Computed values

Task: estimate the r2SCAN result for Al4 Cu3 O12 Tl1 (Im-3).
Answer: K_0 229 GPa

Task: estimate the r2SCAN result for anti-CdI2-type tungsten semicarbide.
Answer: K_0 331 GPa

Task: estimate the r2SCAN+rVV10 result for Ag1 Cs1 S1 Te2 Zr1 (P21/m).
Answer: K_0 32 GPa

Q: What does r2SCAN give for Ca3 H9 La1 (P3m1)?
A: The K_0 is 48 GPa.

Q: What does r2SCAN give for Ag1 Hg1 O4 V1 (P21/c)?
A: The K_0 is 61 GPa.

Q: What does r2SCAN give for C2 Ga1 Mo1 Sc2 (P63/mmc)?
A: The K_0 is 143 GPa.

Task: estimate the r2SCAN result for Zn3 Zr1 (Fm-3m).
Answer: K_0 109 GPa

Task: estimate the r2SCAN result for ordered Hf0.25Ti0.75GeSb (Pmma).
Answer: K_0 107 GPa

Q: What does r2SCAN give for Co3 Ga13 Rb2 (Pmma)?
A: The K_0 is 54 GPa.

Task: estimate the r2SCAN result for Bi1 Mn1 Pd6 (R-3m).
Answer: K_0 151 GPa

Task: estimate the r2SCAN result for Mg2 N5 W3 (P-6m2).
Answer: K_0 296 GPa

Q: What does r2SCAN give for Al2 O6 Te1 (Pnma)?
A: The K_0 is 137 GPa.

Q: What does r2SCAN give for Cl3 Eu6 F11 (Pm)?
A: The K_0 is 59 GPa.

Q: What does r2SCAN give for Au1 Cu6 O8 (Immm)?
A: The K_0 is 130 GPa.

Q: What does r2SCAN give for Li1 Sb2 Sc3 Te2 (R-3m)?
A: The K_0 is 49 GPa.

Q: What does r2SCAN give for B2 Be2 O5 (Ima2)?
A: The K_0 is 147 GPa.

Task: estimate the r2SCAN result for Ga1 Ge3 Nb1 Ti1 (C2).
Answer: K_0 136 GPa

Q: What does r2SCAN+U give for Fe1 Na1 Nd2 O6 (P21/c)?
A: The K_0 is 125 GPa.

Task: estimate the r2SCAN result for As5 Co8 Ge3 (Pm).
Answer: K_0 173 GPa

Task: estimate the r2SCAN+rVV10 result for ordered In0.5Al0.5P (Pna21).
Answer: K_0 81 GPa

Task: estimate the r2SCAN result for Ac2MgSiO6 (Fm-3m).
Answer: K_0 187 GPa

Task: estimate the r2SCAN result for Mg5 N8 Re2 (Pm).
Answer: K_0 98 GPa

Task: estimate the r2SCAN result for AcSi3 (R-3m).
Answer: K_0 71 GPa

In experiments on LaNi5 (P6/mmm), the bulk modulus is 137.4 GPa (ultrasound).
Task: estimate the LDA result for LaNi5 (lanthanum pentanickel) (P6/mmm).
Answer: K_0 167 GPa

Q: What does r2SCAN give for Si2 Zn1 Zr2 (Pmmn)?
A: The K_0 is 119 GPa.

Task: estimate the r2SCAN result for N3 Re5 V1 (P63mc).
Answer: K_0 405 GPa

Task: estimate the r2SCAN+U result for Mn3(AsO4)2 (P4332).
Answer: K_0 120 GPa

Q: What does r2SCAN+rVV10 give for F4 Pr2 Te1 (R-3m)?
A: The K_0 is 101 GPa.

Task: estimate the r2SCAN result for Ge5 Si1 (Cmc21).
Answer: K_0 76 GPa

Q: What does r2SCAN+U give for Li2Ni3FeSc2O8 (C2)?
A: The K_0 is 170 GPa.

Task: estimate the r2SCAN result for Ca3Y3ScMg22 (R3m).
Answer: K_0 38 GPa

Task: estimate the r2SCAN result for La5O5(O2)3 (Cm).
Answer: K_0 98 GPa